crystal & symmetry & case & functional & remark & result & experiment \\
\hline
(001)-oriented tetragonal Ga4PdCr6 surface & P4/mmm, #123 & - & PBEsol & - & work function 3.79 eV & - \\
GdTe2 & P4/nmm & - & r²SCAN & - & formation energy -1.37 eV per atom & - \\
ZnRh2SnO6 & Cm & - & r²SCAN+rVV10 & - & formation energy -1.36 eV per atom & - \\
orthorhombic NiP & Cmc21, #36 & - & r²SCAN & - & density 6.08 g/cm³; energy above competing phases 45 meV/atom; cohesive energy 4.46 eV/atom; states at Fermi level 0.37 per eV per atom & - \\
monoclinic V2NbCrLi2O8 & C2/c, #15 & - & r²SCAN & the magnetic order is undecided & net magnetic moment 0.00 μB per atom & - \\
Mn2SiO4 & R-3 & - & r²SCAN & - & shear modulus 20 GPa; Young's modulus 58 GPa & Mn2SiO4 (Pnma): shear modulus 54.6 GPa (ultrasonic resonance) \\
triclinic ZnSr2I6 & P-1, #2 & - & r²SCAN & - & formation energy -1.49 eV per atom & - \\
CrZrSe3F & C2/m & - & r²SCAN+rVV10 & - & formation energy -1.66 eV per atom & - \\
triclinic In3SbS4 & P1, #1 & without spin polarization & r²SCAN+rVV10 & - & formation energy -0.50 eV per atom & - \\
NiSc2SbO6 & P-1 & - & r²SCAN+U+rVV10 & - & net magnetic moment 0.00 μB per atom & - \\
monoclinic PtTi3P2 & Pm, #6 & - & r²SCAN+rVV10 & the magnetic order is undecided & largest atomic moment 0.44 μB; magnetisation 0.00 T; size of the spin polarisation at Fermi level 1 %; lead of parallel spins over the best other order -3 meV per magnetic atom & - \\
rhombohedral Y2CaK2Te5 & R3m, #160 & - & r²SCAN+rVV10 & - & density 4.47 g/cm³; energy above competing phases 41 meV/atom; cohesive energy 4.20 eV/atom & - \\
orthorhombic AlSbSiO6 & Pna21, #33 & - & r²SCAN+rVV10 & - & density 4.87 g/cm³; energy above competing phases 182 meV/atom; cohesive energy 5.59 eV/atom & - \\
(110)-oriented tetragonal Pt3PdMn4 surface & I4/mmm, #139 & - & r²SCAN & - & surface energy 1.99 J/m² & - \\
ZrTiVMn3 & P63mc & - & LDA & - & net magnetic moment 0.00 μB per atom & - \\
CuBO3 & R-3c & - & r²SCAN+U & - & shear modulus 104 GPa; Young's modulus 262 GPa & - \\